Computed values

[LAK] cubic Hf3P4 in I-43d: DOS near E_F (about ±0.4 eV) = 0.132 states/eV per atom
[GAM] cubic Co4Nb3TaSi4 in P-43m: polycrystalline P-wave velocity = 6.975 km/s, transverse wave speed c_T in a polycrystalline solid = 3.994 km/s, Θ_D (elastic) = 542.8 K
[PET-OMat-S (machine-learned potential)] tetragonal AgAuZr2 in I4/mmm: formation energy per atom = -0.28 eV/atom
[PET-OMAD-S (machine-learned potential)] orthorhombic Cu2LiCsBr4 in I222: formation energy per atom = -1.04 eV/atom
[PBEsol] LuZnAsO in R-3m (remark: without LO-TO splitting): highest phonon wavenumber at q = 0 (without LO–TO splitting) = 477 cm-1
[HSE06] tetragonal InAsS4 in I-4, at the lattice parameters of InPS4: calculated electronic band gap = 2.92 eV
[AM05] hexagonal Zn6Ta2Sc in P6/mmm: calculated electronic band gap = 0.00 eV
[HSEsol] orthorhombic Ni2Cu2PdSc in Imm2: calculated electronic band gap = 0.00 eV
[PBEsol] hcp cobalt metal: DOS near E_F (about ±0.2 eV) = 0.845 states/eV per atom, spin polarisation near the Fermi level = -61.80 %, maximum spin magnetic moment on a single atom = 1.630 Bohr magnetons; vs measured: ordered moment 1.71 μB (powder, for Co)
[HSE12s] rhombohedral MoVC2 in R3m: Θ_D (elastic) = 881.2 K
[PBEsol] rhombohedral ZnAuNiY in R3m, under biaxial strain of +1.5% in the (0001) plane: mean atomic volume = 18.0 Å^3/atom
[PBEsol] trigonal MoW2Nb2C5 in P3m1: incompressibility = 348 GPa
[optPBE-vdW] rhombohedral Pb3HgSe3Te in R3m: lowest zone-center optical phonon frequency (negative if imaginary) = 30.51 cm-1
[PBEsol] tetragonal Ga4AsSb3 in P-4m2 (remark: without LO-TO splitting): highest phonon wavenumber at q = 0 (without LO–TO splitting) = 237 cm-1
[optB88-vdW] TaSe2 in R-3m: lowest zone-center optical phonon frequency (negative if imaginary) = 142.5 cm-1
[PBEsol] Fe2CoPtNi2 in P4mm: incompressibility = 226 GPa
[MACE-MPA-0 (machine-learned potential)] cubic MnSrCs2I6 in Fm-3m: mean atomic volume = 46.5 Å^3/atom
[PET-MAD-S 1.6 (machine-learned potential)] monoclinic GaAlIn2N3As in Cm: lowest zone-center optical phonon frequency (negative if imaginary) = 66.29 cm-1
[HSE06] cubic BiNiLa in F-43m: formation energy per atom = -0.87 eV/atom
[LDA] CuScSiTe4 in I-4: directionally averaged hole effective mass (harmonic mean) = 1.331 m0
[r2SCAN] RbLaTl2I6 in R3 (remark: without LO-TO splitting): highest phonon wavenumber at q = 0 (without LO–TO splitting) = 126 cm-1
[HSE06] Ag2InGaSe2Te2 in C2, +2% biaxial strain in the (001) plane: unit-cell parameter a = 9.064 Å, unit cell dimension b = 12.19 Å, lattice parameter c = 6.223 Å, mass density = 5.581 g/cm³, avg. NN distance r_NN = 2.598 Å, d_min(Se–first shell) = 2.464 Å
[TASK] tetragonal SnGeO4 in I-4m2, -2.4% (001) biaxial strain, out-of-plane dimension fixed: calculated electronic band gap = 3.33 eV
[PBEsol] trigonal Zn3HgSTe3 in P3m1: formation energy per atom = -0.35 eV/atom
[LAK] Hf4PtRh in P4/mmm: formation energy per atom = -0.72 eV/atom
[PBEsol] tetragonal Na4OBrI in I4mm: formation energy per atom = -1.43 eV/atom
[r2SCAN] cubic Al2RuPt in Fm-3m: incompressibility = 223 GPa
[r2SCAN] orthorhombic Pb2AcNaSe3S in Immm: mean atomic volume = 29.0 Å^3/atom
[r²SCAN+SOC] tetragonal GaCu2Rh in P4/mmm, uniaxial strain ∥ [110]: +2%: DOS near E_F (about ±0.2 eV) = 0.224 states/eV per atom, average band velocity magnitude at E_F = 6.736 10⁵ m/s, E_strain = 3.646 meV atom⁻¹, uniaxial normal stress (compression negative) = 4.586 GPa
[MACE-MPA-0 (machine-learned potential)] triclinic tantalum diphosphide in P-1: mean atomic volume = 16.0 Å^3/atom
[r2SCAN] tetragonal Cu2Pd3V in P4/mmm: ρ_0 × λ (∥ c) = 14.60 10⁻¹⁶ Ω m²
[r2SCAN] tetragonal RhLaMgGe2 in I-4m2: mean atomic volume = 19.8 Å^3/atom